Calculated properties

Formula  Symmetry  Case  experiment  Method  Remark  Result
MgSiO3  R3c  -2.4% uniaxial strain along [1-100]  unstrained MgSiO3 (enstatite, Pbca): band gap = 8.8 eV (300 K, normal-incidence specular reflectance)  GW (G0W0@PBE)  -  calculated minimum direct band gap 8.439 eV
MgCdZnO₃  P3m1  -  -  HSE03  -  calculated minimum direct band gap 1.799 eV
MgCdHgSe₃  P3m1  -  -  PET-OMat-S (machine-learned potential)  -  lowest zone-center optical phonon frequency (negative if imaginary) 25.32 cm^-1
Ru₂TiAl₃  Pmmm  -  -  DFT (LDA)  -  mean atomic volume 13.8 A^3/atom
GeSnO₄  F4̄3m  -  -  PBE+SOC  doubtful  directional harmonic mean hole mass ⟨1/mh*⟩⁻¹ 2.649 m₀
CdZn₅S₃Te₃  P3m1  -  -  PET-OMAD-S (machine-learned potential)  -  Hill-averaged shear modulus GH 23.26 GPa; isotropic Young's modulus in the Voigt–Reuss–Hill (VRH) scheme 61.17 GPa; c11 85.50 GPa; c12 39.68 GPa; c13 33.64 GPa; c33 113.5 GPa
MoSi3C4  P3m1  -  -  DFT-r2SCAN  doubtful: the average over energy may be far from the value at the Fermi level itself, and can even change the other way  near-Fermi-level density of states (DOS, window half-width ≈ 0.4 eV) 0.213 states/eV per atom
HfSiC₂  R3m  -  -  DFT-PBEsol  -  calculated minimum direct band gap 1.212 eV
La₂PbZrO₆  R3̄  -  -  SevenNet-l3i5 (machine-learned potential)  -  mean atomic volume 17.0 A^3/atom
Cu2FeSnS4  Fmm2  +1.5% biaxial strain in the (100) plane  unstrained Cu2FeSnS4 (P-42m): volume = 19.84 Å³/atom (diffraction)  PET-OMat-S (machine-learned potential)  -  mean atomic volume 20.3 A^3/atom
tin carbide  P6₃/mmc  -  -  rev-vdW-DF2  doubtful: the gap is so narrow that the bands may be crossed or inverted  calculated minimum direct band gap 0.173 eV
Ga₂AlPSb₂  P3m1  +2.25% (0001) biaxial strain  -  DFT-r2SCAN  -  mean atomic volume 27.1 A^3/atom
WMoCo6  P-6m2  -  -  PET-OMat-S (machine-learned potential)  -  lowest zone-center optical phonon frequency (negative if imaginary) 119.4 cm^-1
NbBGe₂  R3m  under 15 GPa pressure  -  DFT-PBE  -  near-Fermi-level density of states (DOS, window half-width ≈ 0.2 eV) 0.316 states/eV per atom; ⟨vF⟩ 6.679 10⁵ m/s
GaAl₂P₃  P3m1  at the lattice parameters of GaAl₂As₃  -  r2SCAN+D3(BJ)-ATM  -  calculated energy gap 1.97 eV
LaRuSi3  I4mm  -  -  RPBE  -  E_f -0.66 eV/atom
K₅Sr₂P₃  Fmmm  -  -  DFT (LDA)  -  electron effective mass 0.19 m₀
HZO  Cmmm  -  -  DFT-PBEsol  -  total energy with respect to the Pban structure 30.61 meV atom⁻¹
TaMo₂  P3̄m1  -  -  DFT-PBE  -  near-Fermi-level density of states (DOS, window half-width ≈ 0.2 eV) 0.530 states/eV per atom; ⟨vF⟩ 7.003 10⁵ m/s
LaTaO4  P2/c  +2.25% shear strain between [001] and [010]  -  DFT-PBE  -  directional harmonic mean hole mass ⟨1/mh*⟩⁻¹ 1.918 m₀; ΔE vs. the undeformed cell 1.407 meV atom⁻¹; stress in shear 1.426 GPa
In8Te4Se3S  -  sheet, +3% biaxial strain in its plane  -  DFT-PBEsol  -  directional harmonic mean hole mass ⟨1/mh*⟩⁻¹ 1.955 m₀; ΔE vs. the undeformed cell 11.92 meV atom⁻¹; mean in-plane 2D stress (positive = tensile) 1.635 N/m
La₂ScInO₆  P2₁/c  +1.12% shear, axes [010] and [001]  -  PBE0  -  calculated energy gap 5.75 eV
Mg₃Mn₄O₇  Immm  -1.2% (100) biaxial strain  -  PET-OMat-S (machine-learned potential)  -  mean atomic volume 10.6 A^3/atom
WMoS4  -  sheet, -0.5% biaxial strain in its plane  -  DFT-PBE  -  ΔE vs. the undeformed cell 0.976 meV atom⁻¹; mean in-plane 2D stress (positive = tensile) -0.879 N/m